Calculated properties

Within GGA-PBEsol, B1 InAs is found to have a volume of 23 Å³ per atom. Measurements on InAs (F-43m) find a volume of 27.79 Å³/atom (diffraction).
Within PBE+D3(BJ), W2Se (P4/nmm, tetragonal) is found to have a volume of 17 Å³ per atom.
CsSnI2Br (P4/mmm, tetragonal) was studied in r²SCAN, where its volume equals 46 Å³ per atom.
Within optB86b-vdW, MnCo (Pm-3m, cubic) is found to have a volume of 11 Å³ per atom.
CrW2NbC4 (Pmm2, orthorhombic) was studied in MACE-MPA-0 (machine-learned potential), where its volume equals 10 Å³ per atom.
Within MACE-MPA-0+D3(BJ) (machine-learned potential), Pb3HfTi2O9 (Cmmm, orthorhombic) (pressure: 8 GPa) is found to have a volume of 12 Å³ per atom.
rock-salt PbSe (Fm-3m, cubic) was studied in LDA, where its volume equals 27 Å³ per atom. As measured, it has a volume of 28.45 Å³/atom (120 K, diffraction).
hexagonal CsMgCl3 was studied in GGA-PBE, where its volume equals 30 Å³ per atom.
Within GGA-PBE, Ni3GeSi2 (Pmm2, orthorhombic) is found to have a volume of 12 Å³ per atom.
Within GFN1-xTB (tight binding), SnSi3C2Ge2 (Pmm2, orthorhombic) (+2.4% isotropic strain within the (001) plane) is found to have a volume of 17 Å³ per atom.
ZrNb2MoN4 (Cm, monoclinic) (+3% isotropic strain within the (100) plane) was studied in GGA-PBE, where its volume equals 12 Å³ per atom.
Within PW91, δ-WN is found to have a volume of 10 Å³ per atom. When WN (P-6m2) is measured, the volume is 10.23 Å³/atom (diffraction).